Calculated properties

Calculations on trigonal AlBN₂ (P3m1) (+1% biaxial strain parallel to (0001)) with DFT-PBE (remark: doubtful) yield an effective mass of electrons of 0.50 m0. With DFT (LDA), we obtain for a sheet of WMoS3Se (+0.8% uniaxial strain in its plane, at right angles to a shortest lattice vector) an effective mass of electrons of 0.39 m0. With DFT-PBEsol, we obtain for monoclinic SnSi₃O₈ (C2) (in the unit cell of GeSi₃O₈) (remark: doubtful) an effective mass of electrons of 0.70 m0. Calculations on monoclinic Ti₃HfO₈ (Cm) (-1.5% biaxial strain parallel to (100)) with LAK (remark: doubtful) yield an effective mass of electrons of 2.34 m0. With DFT-PBE, we obtain for CdSc2O4 (Fd-3m) an effective mass of electrons of 0.36 m0. Calculations on tetragonal TiZr₂HfSe₈ (P4̄m2) with PBEsol+U yield an effective mass of electrons of 0.50 m0. Calculations on triclinic Cd₃Br₄Cl₂ (P1̄) with DFT-r2SCAN yield an effective mass of electrons of 0.31 m0. Calculations on InGaN2 (P3m1) (-3% biaxial strain in the (11-20) plane) with DFT-r2SCAN yield an effective mass of electrons of 0.10 m0. Calculations on orthorhombic PbAg₂GeO₄ (Ama2) with mBJ yield an effective mass of electrons of 0.92 m0. With DFT-PBEsol, we obtain for MgB2H8 (P42nm) (+0.5% biaxial strain in the (100) plane) an effective mass of electrons of 0.62 m0. Calculations on orthorhombic Zr₂SrPbO₆ (Amm2) with DFT-r2SCAN (remark: doubtful) yield an effective mass of electrons of 0.90 m0. With DFT-PBE, we obtain for rhombohedral AlGaIn₂O₆ (R3) (under uniaxial strain of +2.25% in the [0001] direction) an effective mass of electrons of 0.21 m0. Calculations on orthorhombic BiTeBr (Pnma) with DFT (LDA) yield an effective mass of electrons of 0.25 m0. Experiment gives BiTeBr (P3m1) an electron mass of 0.16 m_e (in the basal plane, Shubnikov-de Haas oscillations). Calculations on trigonal ZnCdMgSe₃ (P3m1) with PBE+D3(BJ) yield an effective mass of electrons of 0.11 m0. With DFT (LDA), we obtain for trigonal Mg₂SiO₄ (P3̄m1) (+2% [0001] uniaxial strain, lateral dimensions fixed) an effective mass of electrons of 0.41 m0. With DFT-PBEsol, we obtain for LuGa2AlO6 (Cm) an effective mass of electrons of 0.32 m0. With DFT-PBEsol, we obtain for monoclinic Zn₂Ge₂AsP₃ (C2) (under 3 GPa pressure) an effective mass of electrons of 0.36 m0. With DFT-PBEsol, we obtain for orthorhombic TiZrPb₂O₆ (Pmm2) (remark: doubtful) an effective mass of electrons of 1.01 m0. With DFT-PBE, we obtain for rhombohedral Al₄P₃As (R3m) (under uniaxial strain of -3% in the [11̄00] direction) an effective mass of electrons of 0.35 m0. Calculations on tetragonal Y₂O₂Te (I4/mmm) (+1% biaxial strain parallel to (001)) with DFT-PBEsol yield an effective mass of electrons of 1.88 m0. Calculations on orthorhombic WHfO₅ (Pmn2₁) (under uniaxial strain of -1.5% in the [100] direction) with RPBE yield an effective mass of electrons of 0.81 m0. With PBE+D3, we obtain for monoclinic AlGa₃P₃As (Cm) (+3% biaxial strain parallel to (001)) an effective mass of electrons of 0.09 m0. With DFT-PBE, we obtain for trigonal Al₃Ga₃P₂As₄ (P3m1) (remark: doubtful) an effective mass of electrons of 0.11 m0. Calculations on trigonal SnSiS₄ (P3m1) with PBE+D3(BJ) yield an effective mass of electrons of 0.44 m0.